formula, symmetry, case, expt., functional, remark, result
ordered MgS₀.₆Se₀.₄, Immm, -, -, PET-MAD-S 1.6 (machine-learned potential), -, shear modulus (Hill average) 50.79 GPa; Young's modulus (Hill average) 123.7 GPa; Poisson's ratio (Hill average) 0.218; longitudinal speed of sound in a polycrystal 6.513 km/s; transverse speed of sound in a polycrystal 3.912 km/s; elastic Debye temperature 484.5 K
Fe₆CoNi₅, P2/m, -, -, EAM (force field), -, shear modulus (Hill average) 50.81 GPa; Young's modulus (Hill average) 135.9 GPa; Poisson's ratio (Hill average) 0.337; longitudinal speed of sound in a polycrystal 4.970 km/s; transverse speed of sound in a polycrystal 2.462 km/s; elastic Debye temperature 366.1 K
C₂₄H₂₀Si, P4̄2₁c, -, -, r2SCAN50, -, calculated smallest direct gap 7.659 eV
C10H16N2O2, P-1, -, -, r2SCAN+D3(BJ), -, longest distance from C to its first shell of neighbours 1.398 Å
Ta₈Ru₃Zn, P4/mmm, -, -, LDA, doubtful: it includes the strain energy of another functional's geometry, energy of formation -0.15 eV per atom
Ca₃In₂O₆, I4/mmm, -, -, r2SCAN, -, calculated band gap 1.56 eV
NbMnNi2, I4/mmm, spins parallel, -, rVV10, -, density of states within about 0.4 eV of the Fermi level 0.839 states/eV per atom; spin polarisation near the Fermi level -21.79 %; largest spin moment on one atom 2.174 μB
wolframite-type MgWO₄, -, -1% [010] uniaxial strain, "unstrained MgWO4 (P2/c): band gap = 4.95 eV (77 K, excitation threshold of thermally stimulated luminescence)", RS-DDH, -, calculated band gap 5.50 eV